DFT results

formula, space group, system, experimental value, method, remark, result
Ba3SnO5, "P-43m, no. 215", on the lattice of Ba3GeO5, -, DFT (LDA), doubtful, hole mass (harmonic mean over directions) 0.935 m_e
hcp Cu, "P63/mmc, no. 194", -, "Cu (phase not stated): Debye temperature 315 K (14 to 773 K, calorimetric, heat capacity Debye fit)", DFT (r2SCAN), -, elastic Debye temperature 358.9 K
FePd3, I4/mmm, -, "FePd3 (Pm-3m): band gap 0 eV (a metal, no gap)", hybrid DFT (HSE06), -, calculated band gap 0.00 eV
BaSrLaTaO6, Cm, +3% uniaxial strain along [001], -, hybrid DFT (HSE06), -, longest distance from La to its first shell of neighbours 2.424 Å; mean transverse strain -0.935 %
Zr2Ti2IrCu, "P4/mmm, no. 123", -, -, r2SCAN-L, -, density of states within about 0.2 eV of the Fermi level 0.567 states/eV per atom
ZrMo2O8, "P-3m1, no. 164", at 4.5 GPa, -, r2SCAN0, -, calculated smallest direct gap 5.525 eV
C8H7NO2, "P21, no. 4", -, -, HSE06+D3(BJ), -, calculated smallest direct gap 3.448 eV
Li4ZrS4, I-42m, -, -, PET-OMAD-S (machine-learned potential), -, bulk modulus 25 GPa
wolframite-type ScNbO4, P2/c, -, -, DFT (r2SCAN), -, shear modulus (Hill average) 69.20 GPa; Young's modulus (Hill average) 183.9 GPa; Poisson's ratio (Hill average) 0.329; longitudinal speed of sound in a polycrystal 7.539 km/s; transverse speed of sound in a polycrystal 3.804 km/s
ordered W0.5Mo0.5S3, "P3m1, no. 156", -, -, sX-LDA, doubtful: the gap is so narrow that the bands may be crossed or inverted, calculated band gap 0.14 eV
MnGe, "P213, no. 198", +3% uniaxial strain along [001], "unstrained MnGe (P213): band gap 0 eV (a metal, no gap)", hybrid DFT (HSE06), -, calculated band gap 0.00 eV
GaAl4N2P3, I-4m2, +1% uniaxial strain along [001], -, DFT (r2SCAN), -, volume 15.8 Å³/atom
NaBa3Ta2O9, "P-3m1, no. 164", +3.6% shear strain between [1-100] and [11-20], -, DFT-PBEsol, -, density of states within about 0.4 eV of the Fermi level 0.649 states/eV per atom; energy relative to the unstrained cell 3.445 meV/atom; shear stress 2.144 GPa
Mg2HgZnSeTe3, "Amm2, no. 38", -, -, DFT (r2SCAN), doubtful, hole mass (harmonic mean over directions) 0.256 m_e
La2Ir3CdSi4, "P-4m2, no. 115", at 1.5 GPa, -, DFT (r2SCAN), -, lattice constant a 4.267 Å; lattice constant c 10.09 Å; density 9.759 g/cm³; mean distance to the nearest neighbour 2.602 Å; mean distance from the Cd site to its 4 nearest neighbours 2.591 Å
Hf4NiPd7Al4, P-43m, -, -, hybrid DFT (HSE06), -, energy of formation -0.91 eV/atom